Formula & Symmetry & Case & Theory & Remark & Result & lab value \\
\hline
Sc5GaN6 & P2/m, #10 & - & HSE06 hybrid DFT & - & formation energy per atom -1.73 eV/atom & - \\
Al2Tl2SSe3 & P3m1 & - & optPBE-vdW & - & volume 23.9 Å³ per atom & - \\
Si3GeSn2 & P3m1 & - & r2SCAN meta-GGA & - & volume 25.2 Å³ per atom & - \\
Hf2MoCN2 & Imm2, #44 & - & HISS & - & calculated band gap 0.00 eV & - \\
Y2ZnAl & Immm, #71 & - & r2SCAN meta-GGA & - & volume 23.1 Å³ per atom & - \\
CoCrF6 & R-3, #148 & - & PET-OMat-S (machine-learned potential) & not the ground state & K_0 37 GPa & - \\
NbSiAs & P4/nmm, #129 & -2% isotropic strain within the (110) plane & GGA-PBEsol & - & volume 15.3 Å³ per atom & unstrained NbSiAs (P4/nmm): volume = 16.04 Å³/atom (diffraction) \\
Cs3RbTlBr5 & P1, #1 & - & MACE-MPA-0 (machine-learned potential) & - & K_0 10 GPa & - \\
LiMnSb & P4/nmm, #129 & - & HSE06 hybrid DFT & not the ground state; doubtful & formation energy per atom -0.48 eV/atom & - \\
ordered Mg0.5Zn0.5S & I-42d, #122 & - & r2SCAN meta-GGA & - & ρ 3.026 g/cm^3; average nearest-neighbor distance 2.370 Å; unit-cell edge length a 5.538 Å; lattice parameter c 11.01 Å; average distance from S to its 4 nearest neighbors 2.394 Å & - \\
spinel Sc2CdSe4 & - & - & PET-MAD-S 1.6 (machine-learned potential) & - & formation energy per atom -1.64 eV/atom & - \\
ordered Mg0.5Cd0.5Se & P-4m2, #115 & biaxially strained by -3.6% in the (001) plane, cell otherwise fixed & HSEsol & - & calculated band gap 2.54 eV & - \\
thortveitite (scandium disilicate) & - & +3% isotropic strain within the (100) plane & r2SCAN meta-GGA & - & volume 11.9 Å³ per atom & unstrained Sc2Si2O7 (C2/m): volume = 11.47 Å³/atom (diffraction) \\
V2Mn & I4/mmm, #139 & - & PET-OMat-S (machine-learned potential) & - & volume 12.3 Å³ per atom & - \\
barium nickelate & P63mc, #186 & +2.4% [1-100] uniaxial strain & GGA-PBEsol & - & lowest q = 0 optical phonon frequency ν_opt (minus sign if imaginary) 45.26 cm⁻¹ & - \\
Na2LiAlI4 & I4/mmm & - & HSE06 hybrid DFT & - & calculated band gap 1.68 eV & - \\
orthorhombic tungsten monoboride & - & +1% [001] uniaxial strain & HSE06 hybrid DFT & - & D(E) averaged from about 0.2 eV below to about 0.2 eV above E_F 0.315 states/eV per atom; mean Fermi speed 7.744 10⁵ m/s & - \\
Ni3PdTl8 & Pm-3m, #221 & - & MACE-MPA-0 (machine-learned potential) & - & K_0 46 GPa & - \\
MoCo2Au2 & P-3m1 & - & EAM (force field) & - & volume 14.7 Å³ per atom & - \\
VW & R-3m, #166 & superlattice, 4/4 stacking & r2SCAN meta-GGA & - & D(E) averaged from about 0.4 eV below to about 0.4 eV above E_F 0.875 states/eV per atom & - \\
Ta2W3Ru4 & P-3m1, #164 & at the lattice parameters of Ta2W3Mo4 & r2SCAN meta-GGA & - & average nearest-neighbor distance 2.615 Å; average distance from the Ru site to its 8 nearest neighbors 2.787 Å & - \\
PbSnTeSe & P21/m, #11 & - & GGA-PBEsol & - & volume 29.7 Å³ per atom & - \\
WRuIr2 & Cmcm, #63 & - & GGA-PBEsol & without LO-TO splitting & highest optical phonon frequency at Γ 244 cm⁻¹ & - \\
MoGeSi & I4mm, #107 & - & GGA-PBEsol & - & lowest q = 0 optical phonon frequency ν_opt (minus sign if imaginary) 201.1 cm⁻¹; e-ph resistivity at 300 K (I ∥ ab) 22.54 μΩ cm; phonon resistivity ρ_ph parallel to c at T = 300 K 15.19 μΩ cm; electron-phonon coupling constant λ 0.100; electron mean free path at 300 K 28.87 nm & - \\
SrNb2Cu2 & I4/mmm, #139 & - & r2SCAN meta-GGA & doubtful & average nearest-neighbor distance 2.790 Å & - \\
CaMgSe2 & R-3m, #166 & - & r2SCAN meta-GGA & - & directional harmonic mean hole mass ⟨1/m_h*⟩⁻¹ 0.437 m0 & - \\
Cu3CdZn2Te6 & P3m1, #156 & - & r2SCAN+D4 & - & volume 27.3 Å³ per atom & - \\
La2TeSeO6F2 & P1, #1 & - & r2SCAN+D4 & doubtful: it includes the strain energy of another functional's geometry & E_mix (ref. LaSeO3F and LaTeO3F, both P-1) -1.487 meV/atom & - \\
LiAgAsCl6 & C2, #5 & - & HSE06 hybrid DFT & - & formation energy per atom -0.82 eV/atom & - \\
cubic aluminum phosphide & - & - & DSH & - & calculated E_g (direct) 4.295 eV & smallest direct gap = 3.62 eV (zincblende, 298 K) \\
PtAu2In & P4/mmm, #123 & - & MACE-MPA-0 (machine-learned potential) & - & formation energy per atom -0.20 eV/atom & - \\
Na4Be4AsP3 & I4mm, #107 & at 3 GPa & HSE06 hybrid DFT & - & calculated E_g (direct) 2.259 eV & - \\